Formula & Space group & System & Theory & Result & measured \\
\hline
CdCl2-type iron dichloride & - & at the r2SCAN+U+rVV10 geometry & r2SCAN+U+rVV10 with independent particles and HSE06's gap, at long wavelengths & refractive index 1.89; birefringence 0.0847 & refractive index 1.57 (lawrencite, at 589 nm) \\
Heusler Co2TiAl & Fm-3m & - & HSEsol & formation energy -0.64 eV per atom & formation enthalpy -220 kJ/mol (powder, 298 K, high-temperature direct synthesis calorimetry) \\
zinc-blende cadmium(II) selenide & - & - & revPBE+D3 & bulk modulus 51 GPa & CdSe (P63mc): bulk modulus 54 GPa (polycrystal, 298 K) \\
pyrochlore Y2Ti2O7 & Fd-3m & - & PBE0 & theoretical band gap 5.30 eV & - \\